Benchmark for wülfingite (Zn(OH)2)

### Formation energy
| source | value | notes |
|---|---|---|
| HSE06+D3 | -1.264 eV/atom | calculated |
| DFT-PBE | -1.202 eV/atom | calculated |
| r2SCAN+D4 | -1.298 eV/atom | calculated |
| r2SCAN+rVV10 | -1.298 eV/atom | calculated |
| DFT (r2SCAN) | -1.281 eV/atom | calculated |
| measured | -153.74 kcal/mol, or -1.3334 eV/atom | formation enthalpy, ε, 298.15 K |
| measured | -641.9 kJ/mol, or -1.331 eV/atom | formation enthalpy, single crystal, 298 K |

### Volume
| source | value | notes |
|---|---|---|
| DFT (r2SCAN) | 10.46 Å³/atom | calculated |
| the RPA on the volume (on r2SCAN's orbitals) | 10.87 Å³/atom | calculated |
| r2SCAN+rVV10 | 10.28 Å³/atom | calculated |
| r2SCAN+D4 | 10.33 Å³/atom | calculated |
| HSE06+D3 | 10.29 Å³/atom | calculated |
| DFT-PBE | 10.82 Å³/atom | calculated |
| measured | 10.69 Å³/atom | diffraction |
| measured | 10.65 Å³/atom | 50 K, diffraction |
| measured | 10.72 Å³/atom | 298 K, diffraction |

### Density
| source | value | notes |
|---|---|---|
| r2SCAN+D4 | 3.2 g/cm³ | calculated |
| DFT (r2SCAN) | 3.15 g/cm³ | calculated |
| HSE06+D3 | 3.21 g/cm³ | calculated |
| r2SCAN+rVV10 | 3.21 g/cm³ | calculated |
| DFT-PBE | 3.05 g/cm³ | calculated |
| measured | 3.05 g/cm³ | ε |
| measured | 3.053 g/cm³ | orthorhombic, 298 K |
| measured | 3.1 g/cm³ | - |